Computed values

| Compound | Symmetry | Case | Theory | Remark | Result | observed |
|---|---|---|---|---|---|---|
| ScNbN2 | P-6m2 | - | DFT-r2SCAN | - | calculated density 6.277 g/cm³; average nearest-neighbor distance 2.202 Å; a 3.093 Å; cell length c 21.19 Å | - |
| RePtS3Se | P3m1 | - | r2SCAN+rVV10 | - | calculated density 8.043 g/cm³; average nearest-neighbor distance 2.409 Å; a 3.492 Å; cell length c 10.88 Å; average distance from the Re site to its 6 nearest neighbors 2.465 Å | - |
| CaPdAgPb2 | I-4m2 | - | DFT-r2SCAN | - | calculated density 8.626 g/cm³; average nearest-neighbor distance 2.931 Å; a 4.688 Å; cell length c 11.72 Å; average distance from the Pb site to its 5 nearest neighbors 2.797 Å | - |
| SbOBr | P4/nmm | - | rev-vdW-DF2 | - | calculated density 6.014 g/cm³; average nearest-neighbor distance 2.553 Å; a 3.825 Å; cell length c 8.214 Å; average distance from the Sb site to its 4 nearest neighbors 2.269 Å | - |
| Rh5Fe | P4/mmm | - | DFT-PBEsol | not the ground state | calculated density 12.02 g/cm³; average nearest-neighbor distance 2.618 Å; a 2.665 Å; cell length c 11.10 Å; average distance from the Fe site to its 12 nearest neighbors 2.602 Å | - |
| ZnGd3O | R-3m | - | DFT-PBEsol | - | calculated density 8.797 g/cm³; average nearest-neighbor distance 2.548 Å; a 6.646 Å; cell length c 8.189 Å; average distance from the Zn site to its 12 nearest neighbors 3.330 Å | - |
| ordered AlAs0.2Sb0.8 | I-4 | - | DFT-r2SCAN | - | calculated density 4.121 g/cm³; average nearest-neighbor distance 2.576 Å; a 9.610 Å; cell length c 6.080 Å; average distance from the Al site to its 4 nearest neighbors 2.634 Å | - |
| HfNiSi2 | Pmn21 | - | DFT-r2SCAN | - | calculated density 8.753 g/cm³; average nearest-neighbor distance 2.440 Å; a 3.820 Å; length of lattice vector b 5.666 Å; cell length c 5.143 Å; average distance from the Hf site to its 10 nearest neighbors 2.810 Å | - |
| BaLaTi2S5 | P4/mmm | - | DFT-r2SCAN | - | calculated density 4.436 g/cm³; average nearest-neighbor distance 2.552 Å; a 4.777 Å; cell length c 8.731 Å; average distance from the S site to its 2 nearest neighbors 2.385 Å | - |
| Cd2ZnSe2Te | P3m1 | - | DFT-r2SCAN | - | calculated density 5.538 g/cm³; average nearest-neighbor distance 2.587 Å; a 4.334 Å; cell length c 10.61 Å; average distance from the Zn site to its 4 nearest neighbors 2.601 Å | - |
| AuCu5P | P4/mmm | - | DFT-r2SCAN | - | calculated density 9.753 g/cm³; average nearest-neighbor distance 2.419 Å; a 3.856 Å; cell length c 6.249 Å; average distance from the Au site to its 12 nearest neighbors 2.678 Å | - |
| NiAu2 | Cmmm | Amm2 order | DFT-r2SCAN | - | calculated density 16.42 g/cm³; average nearest-neighbor distance 2.679 Å; a 4.106 Å; length of lattice vector b 12.25 Å; cell length c 3.642 Å | - |
| Sc6IrCo | I4/mmm | - | DFT-PBEsol | - | calculated density 5.413 g/cm³; average nearest-neighbor distance 2.830 Å; a 4.475 Å; cell length c 15.96 Å; avg. 1NN shell distance (Sc site) 3.180 Å | - |
| NbWHf2Te8 | Pmm2 | - | r2SCAN+rVV10 | - | calculated density 8.002 g/cm³; average nearest-neighbor distance 2.815 Å; a 3.771 Å; length of lattice vector b 13.95 Å; cell length c 6.526 Å; average distance from the Hf site to its 8 nearest neighbors 3.090 Å | - |
| CaBi2TiO6 | R3 | - | DFT-r2SCAN | - | calculated density 7.088 g/cm³; average nearest-neighbor distance 2.079 Å; a 5.800 Å; cell length c 14.52 Å; average distance from the Ti site to its 3 nearest neighbors 1.899 Å | - |
| Sc4RhAu2Ga | R-3m | - | DFT-r2SCAN | - | calculated density 8.309 g/cm³; average nearest-neighbor distance 2.829 Å; a 4.733 Å; cell length c 23.07 Å; average distance from the Au site to its 14 nearest neighbors 3.089 Å | - |
| Cu2PbSeTe2 | Cmc21 | - | DFT-r2SCAN | - | calculated density 6.584 g/cm³; average nearest-neighbor distance 2.519 Å; a 12.92 Å; length of lattice vector b 7.320 Å; cell length c 7.133 Å; average distance from the Pb site to its 4 nearest neighbors 2.920 Å | - |
| MoMnIrGe | F-43m | under uniaxial strain of +1% in the [001] direction | DFT-PBEsol | doubtful | calculated density 12.60 g/cm³; average nearest-neighbor distance 2.611 Å; shortest Ir–neighbor distance in the first coordination shell 2.611 Å; distance from iridium to the furthest atom in its first coordination sphere 2.611 Å; average transverse strain -0.357 % | - |
| MgRuAl | Amm2 | - | DFT-r2SCAN | - | calculated density 5.676 g/cm³; average nearest-neighbor distance 2.602 Å; a 4.249 Å; length of lattice vector b 3.213 Å; cell length c 13.06 Å; average distance from the Al site to its 10 nearest neighbors 2.722 Å | - |
| TiMo15 | Pm-3m | - | DFT-r2SCAN | - | calculated density 9.896 g/cm³; average nearest-neighbor distance 2.723 Å; a 6.296 Å; average distance from the Ti site to its 8 nearest neighbors 2.733 Å | - |
| Zr6NiBi2 | P-62m | - | DFT-r2SCAN | - | calculated density 8.522 g/cm³; average nearest-neighbor distance 2.860 Å; a 7.874 Å; cell length c 3.716 Å; avg. 1NN shell distance (Zr site) 2.766 Å | a = 7.827, c = 3.721 Å (polycrystal, powder XRD) |
| AgCd2InSe4 | Cm | - | DFT-r2SCAN | - | calculated density 5.551 g/cm³; average nearest-neighbor distance 2.607 Å; a 15.84 Å; length of lattice vector b 4.316 Å; cell length c 7.496 Å; conventional unit cell angle β 117.0 ° | - |
| HfZrVTe6 | Cm | AFM, alternating (010) planes | r2SCAN+D3(BJ) | - | calculated density 6.888 g/cm³; average nearest-neighbor distance 2.820 Å | - |
| AlAg2Cu5 | C2/m | - | DFT-PBEsol | - | calculated density 8.888 g/cm³; average nearest-neighbor distance 2.615 Å; a 8.322 Å; length of lattice vector b 3.783 Å; cell length c 7.432 Å; conventional unit cell angle β 116.5 ° | - |